compound & space group & case & functional & remark & result & experiment \\
\hline
ScAl6BSb8 & P3m1 & - & DFT-r2SCAN & - & theoretical bandgap 0.00 eV & - \\
InBiTe2 & C2/c & - & DFT-HSE06 & doubtful: it includes the strain energy of another functional's geometry & formation enthalpy -0.10 eV/atom & - \\
Pt5CuP & P4/mmm & ε_[100] = +2.4%, uniaxial & DFT-r2SCAN & - & cell parameter along the c axis 6.902 Å; calculated density 16.99 g cm⁻³; avg. NN distance rNN 2.518 Å; shortest Cu nearest-neighbour distance 2.754 Å; longest center-to-vertex distance in the Cu coordination polyhedron 2.814 Å; mean lateral strain ε_lat -0.924 % & - \\
silver aluminum diselenide & Pna2_1 & - & DFT-HSE06 & - & theoretical bandgap 2.43 eV & AgAlSe2 (chalcopyrite, I-42d): band gap 2.55 eV \\
CoPtSi & P6_3/mmc & - & WC & - & density of states within about 0.2 eV of the Fermi energy 0.565 states/eV per atom & - \\
MgCdAgInS4 & Cm & +5.4% shear strain between [001] and [010] & PET-MAD-S 1.6 (machine-learned potential) & - & total energy per atom referenced to zero strain 3.113 meV/atom; shear stress 0.793 GPa & - \\
TiZnIn2 & P4/mmm & - & DFT-HSE06 & - & density of states within about 0.2 eV of the Fermi energy 0.271 states/eV per atom; average Fermi velocity 7.177 10⁵ m/s; isotropic shear modulus μ (Hill approximation) 53.31 GPa; E_VRH 134.3 GPa; stiffness matrix element C11 170.4 GPa; stiffness matrix element C12 51.50 GPa & - \\
Na4SrAs2 & R-3m & - & PET-MAD-S 1.6 (machine-learned potential) & without LO-TO splitting & highest optical phonon frequency at Γ 232 cm⁻¹ & - \\
In2Sc3GaN6 & Pm & - & GW (G0W0 from r2SCAN) & - & theoretical smallest valence-to-conduction band gap at the same k-point 2.567 eV & - \\
matlockite-type bismuthyl iodide & - & - & LDA+U & - & mean atomic volume 23.4 Å^3/atom & volume 24.16 Å³/atom (diffraction) \\
MnCo2Ga3 & P4/mmm & - & DFT-HSE06 & doubtful & mean atomic volume 13.3 Å^3/atom & - \\
Ba4SrMgN2Bi2 & Cmmm & - & DFT-r2SCAN & - & formation enthalpy -0.96 eV/atom & - \\
TaAl8 & I4/mmm & - & optPBE-vdW & - & mean atomic volume 16.6 Å^3/atom & - \\
Y4O3 & R-3m & P = 4 GPa & DFT-r2SCAN & - & mean atomic volume 16.2 Å^3/atom & - \\
GeSiC & Ima2 & P = 4.5 GPa & DFT-r2SCAN & - & density of states within about 0.2 eV of the Fermi energy 0.354 states/eV per atom & - \\
D019 Fe3Ge & P6_3/mmc & - & MS2 & - & theoretical bandgap 0.00 eV & - \\
CrMoPt2Ni12 & Cmmm & +3% shear strain between [001] and [010] & DFT-PBEsol & - & avg. NN distance rNN 2.461 Å; shortest Cr nearest-neighbour distance 2.480 Å; longest center-to-vertex distance in the Cr coordination polyhedron 2.564 Å & - \\
Ag3PO4 & P-43n & -1.6% uniaxial strain along [001] & sX-LDA & - & strong-absorption onset (α = 10 μm⁻¹) 4.950 eV; reflectance (589 nm) 10.22 %; refractive index at 589 nm 1.939; extinction coefficient κ (λ = 589 nm) 0.022; refractive index at 193 nm 2.320; extinction coefficient κ (λ = 193 nm) 0.484 & unstrained Ag3PO4 (cubic H2_1, P-43n): refractive index 1.975 (at 589 nm) \\
BaBiCuTe3 & Cmcm & in the BaYCuTe3 lattice & B3PW91 & - & strong-absorption onset (α = 10 μm⁻¹) 2.659 eV; reflectance (589 nm) 33.43 %; refractive index at 589 nm 3.741; extinction coefficient κ (λ = 589 nm) 0.001; refractive index at 193 nm 1.478; extinction coefficient κ (λ = 193 nm) 2.126 & - \\
potassium hexafluororuthenate(V) & R-3 & - & DFT-HSE06 & doubtful: it includes the strain energy of another functional's geometry & formation enthalpy -2.25 eV/atom & - \\
Fr2AgCl6 & Fm-3m & P = 4.5 GPa & DFT-HSE06 & - & theoretical bandgap 0.00 eV & - \\
CoNi2AuIn2 & P-4m2 & - & DFT-HSE06 & not the ground state & net magnetic moment μ 0.35 μ_B/atom & - \\
HBr phase III & Cmc21 & +2.4% biaxial strain in the (001) plane & rev-vdW-DF2 & - & mean atomic volume 22.6 Å^3/atom & unstrained HBr (Cmc21): volume 23.36 Å³/atom (diffraction) \\
Zr4In2AlGa & Cmmm & - & DFT (LDA) & - & density of states within about 0.4 eV of the Fermi energy 0.700 states/eV per atom & - \\